compound & space group & theory & remark & volume [Å3/atom] & experiment \\
\hline
MoBa$_2$O$_4$ & I4/mmm, tetragonal & GGA-PBEsol & - & 15.1 & - \\
FeMn & P-6m2, hexagonal & r²SCAN & - & 10.1 & - \\
AlCuNi$_2$ & Pmmm, orthorhombic & r²SCAN & - & 11.3 & - \\
C16 CuAl$_2$ & - & GGA-PBEsol & - & 14.5 & volume = 14.96 Å³/atom (diffraction) \\
Co$_2$FeAlMn$_4$C$_8$ & C2, monoclinic & MACE-MPA-0 (machine-learned potential) & - & 9.6 & - \\
ordered Ge$_{0.375}$Sn$_{0.375}$Si$_{0.25}$ & Cm, monoclinic & GFN1-xTB (tight binding) & - & 26.4 & - \\
Zn$_2$RhIr$_2$Y$_3$Mg & Amm2, orthorhombic & PET-MAD-S 1.6 (machine-learned potential) & - & 19.3 & - \\
Mg6Y2Zr & P6/mmm & r²SCAN & - & 24.8 & - \\
Pd$_6$Ca$_2$Sb & C2/m, monoclinic & r2SCAN+rVV10 & - & 18.8 & - \\
RuFe$_2$CrNb$_2$ & C2/m, monoclinic & GGA-PBEsol & - & 13.3 & - \\
La2PdNiCu & P21/m & GGA-PBEsol & - & 20.8 & - \\
IrNaRbKBr$_6$ & Cm, monoclinic & PET-MAD-S 1.6 (machine-learned potential) & - & 32.7 & - \\
NbMoCr2C2 & P4mm & HISS & - & 10.9 & - \\
Ti$_6$CON & P4$_2$nm, tetragonal & GGA-PBEsol & - & 12.2 & - \\
Ir$_3$CoTi$_2$ & R-3m, rhombohedral & GGA-PBEsol & - & 14.5 & - \\
Zn$_6$Mg$_6$Ca & P6/mmm, hexagonal & r2SCAN+D3(BJ)-ATM & - & 18.3 & - \\
Ga$_2$AlLi$_3$S$_6$ & Cm, monoclinic & DFT-LDA & - & 17.0 & - \\
ordered Sn$_{0.2}$Ge$_{0.8}$S$_{0.2}$Te$_{0.8}$ & Cm, monoclinic & PET-OMat-S (machine-learned potential) & doubtful & 27.9 & - \\
Mg2TiAu3 & P4/mmm & GGA-PBEsol & - & 17.1 & - \\
Ga$_4$NP$_3$ & P3m1, trigonal & GGA-PBEsol & - & 17.8 & - \\
ordered PbTe$_{0.5}$Se$_{0.5}$ & Pmma, orthorhombic & r²SCAN & - & 32.5 & - \\
Cu$_2$Co$_2$YMg & Imm2, orthorhombic & SevenNet-l3i5 (machine-learned potential) & - & 14.9 & - \\
NiYF$_5$ & C2/c, monoclinic & HSE & not the ground state & 14.4 & - \\
Pt$_8$Hf & C2/m, monoclinic & GFN1-xTB (tight binding) & - & 18.1 & - \\
Zn$_4$Ba$_3$Ge$_2$ & C2/m, monoclinic & PET-OMAD-S (machine-learned potential) & - & 26.8 & - \\
NiPdCo$_3$ & Cmcm, orthorhombic & EAM (force field) & - & 12.0 & - \\
lanthanum yttrium oxide (LaYO$_3$) & R-3, rhombohedral & GGA-PBEsol & - & 15.7 & - \\
ZnCa$_2$O$_3$ & Cmc2$_1$, orthorhombic & SevenNet-l3i5+D3(BJ) (machine-learned potential) & - & 14.8 & - \\
ordered Mg$_{0.2}$Cd$_{0.8}$S$_{0.6}$Te$_{0.4}$ & I-4m2, tetragonal & PET-OMat-S+D3(BJ) (machine-learned potential) & - & 28.4 & - \\
Cd2Zn8Se3S5Te2 & C2 & SevenNet-l3i5 (machine-learned potential) & - & 24.1 & - \\
Al$_2$GaIn$_3$As$_2$P$_4$ & Cm, monoclinic & HSE & - & 23.7 & - \\
ordered PuOI$_{0.5}$Cl$_{0.5}$ & P4mm, tetragonal & r²SCAN & doubtful: the cell isn't fully relaxed & 21.9 & - \\